Simulation summary

SrAl2Ge2O8 (P-3) was studied in DFT (r2SCAN) (remark: without LO-TO splitting), where its highest phonon wavenumber at q = 0 (without LO–TO splitting) equals 1080 cm⁻¹. the Zr-V-Ru compound ZrVRu2 (P4/mmm) was studied in MACE-MPA-0 (machine-learned potential) (remark: without LO-TO splitting), where its highest phonon wavenumber at q = 0 (without LO–TO splitting) equals 224 cm⁻¹. Within DFT (r2SCAN), magnesium cadmium zinc selenide (MgCd2Zn2Se5) (I-4m2) (on the lattice of MgHg2Zn2Se5) (remark: without LO-TO splitting) is found to have a highest phonon wavenumber at q = 0 (without LO–TO splitting) of 318 cm⁻¹. Within DFT (r2SCAN), the Mn-Pt-Cu compound MnPtCu2 (I4/mmm) (remark: without LO-TO splitting) is found to have a highest phonon wavenumber at q = 0 (without LO–TO splitting) of 237 cm⁻¹. Within PET-OMAD-S (machine-learned potential), BaMg2S3 (Immm) (remark: without LO-TO splitting) is found to have a highest phonon wavenumber at q = 0 (without LO–TO splitting) of 343 cm⁻¹. nickel orthosilicate spinel (-0.8% biaxial strain in the (110) plane) was studied in Hartree-Fock (remark: without LO-TO splitting), where its highest phonon wavenumber at q = 0 (without LO–TO splitting) equals 917 cm⁻¹. Experiment gives unstrained Ni2SiO4 (Fd-3m) a highest zone-centre phonon of 848 cm⁻¹ (Raman). the Mg-Ta-Cu compound Mg2TaCu (I4/mmm) was studied in PET-OMat-S (machine-learned potential) (remark: without LO-TO splitting), where its highest phonon wavenumber at q = 0 (without LO–TO splitting) equals 294 cm⁻¹. ordered VS1.25Te0.75 (P3m1) was studied in r2SCAN+D3(BJ) (remark: without LO-TO splitting), where its highest phonon wavenumber at q = 0 (without LO–TO splitting) equals 366 cm⁻¹.